We ran DFT-PBEsol on cubic Ca6ZrSe8 (Fm-3m) (-2.4% isotropic strain within the (111) plane) and found that its volume is 26 Å³ per atom.
We ran hybrid DFT (HSE06) on monoclinic NbAu4 (C2/m) and found that its density of states within about 0.4 eV of the Fermi level is 0.563 states/eV per atom and its highest zone-centre vibration of the computed cell is 177.5 cm⁻¹.
We ran DFT (r2SCAN) on orthorhombic PbCd3Se2Te2 (Amm2) and found that its lowest optical phonon at the zone centre (negative if imaginary) is 20.48 cm⁻¹, its mean electronic relative permittivity is 8.351 and its long-wavelength refractive index (mean over directions) is 2.890.
When trigonal MgHgZn2Se4 (P3m1) is calculated with hybrid DFT (HSE06), the calculated smallest direct gap is 1.331 eV.
When RbLiGeF6 (P312) (+2.4% shear strain between [0001] and [1-100]) is calculated with DFT-PBEsol (remark: without LO-TO splitting), the highest zone-center phonon frequency is 585 cm⁻¹.
We ran DFT-PBEsol on AlB2-type ZrB2 and found that its elastic constant C33 is 455.8 GPa, its elastic constant C44 is 265.2 GPa, its Poisson's ratio (Hill average) is 0.134, its longitudinal speed of sound in a polycrystal is 9.635 km/s, its transverse speed of sound in a polycrystal is 6.265 km/s and its elastic Debye temperature is 946.6 K. Experimentally, it has a C33 of 436.1 GPa (single crystal, 300 K), a C44 of 248 GPa (hexagonal), a Poisson's ratio of 0.144 (298 K) and a Debye temperature of 585 K.
When Ba2SrPbPt2O6 (Cm) (-0.8% biaxial strain in the (010) plane) is calculated with vdW-DF-cx (remark: doubtful: the gap is so narrow that the bands may be crossed or inverted), the calculated smallest direct gap is 0.806 eV.
We ran CHGNet 0.3.0 (machine-learned potential) on tetragonal CoPd3 (P4/mmm) (-2% isotropic strain within the (001) plane) (remark: without LO-TO splitting) and found that its highest zone-center phonon frequency is 157 cm⁻¹.
We ran hybrid DFT (HSE06) on rhombohedral HgInPS (R3m) and found that its calculated band gap is 0.9 eV.
When V3Mo2 (R-3m) is calculated with hybrid DFT (HSE06), the lowest optical phonon at the zone centre (negative if imaginary) is 206.8 cm⁻¹.
When wurtzite InSb (-3% isotropic strain within the (0001) plane) is calculated with DFT (r2SCAN), the strain normal to the (0001) plane is 1.525 %.
When tetragonal TiZn2Sb (P4/mmm) is calculated with DFT-PBEsol, the density of states within about 0.2 eV of the Fermi level is 0.682 states/eV per atom, the Drude plasma energy (mean over directions) is 5.868 eV, the Drude plasma energy (in the basal plane) is 5.939 eV, the Drude plasma energy (along c) is 5.722 eV, the resistivity times mean free path, ρλ (mean over directions) is 9.220 10⁻¹⁶ Ω m² and the resistivity times mean free path, ρλ (in the basal plane) is 9.063 10⁻¹⁶ Ω m².
When tetragonal MgAc2O4 (I4/mmm) is calculated with DFT-PBEsol, the elastic constant C13 is 95.89 GPa, the elastic constant C33 is 251.6 GPa, the elastic constant C44 is 77.06 GPa, the Poisson's ratio (Hill average) is 0.263, the longitudinal speed of sound in a polycrystal is 5.258 km/s and the transverse speed of sound in a polycrystal is 2.980 km/s.
When monoclinic ordered Hf0.25Zr0.75O2 (P2/m) is calculated with GAM, the lowest optical phonon at the zone centre (negative if imaginary) is 76.99 cm⁻¹.
We ran optB88-vdW on monoclinic ordered CdSe0.75Te0.25 (Cm) and found that its formation energy is -0.5 eV per atom.
We ran HSEsol on hexagonal LaIrZn (P-6m2) (+0.8% strain applied along the [1-100] axis) and found that its density of states within about 0.2 eV of the Fermi level is 0.394 states/eV per atom, its mean Fermi velocity is 4.987 10⁵ m/s, its energy relative to the unstrained cell is -0.045 meV/atom and its uniaxial stress, positive in tension is -0.231 GPa.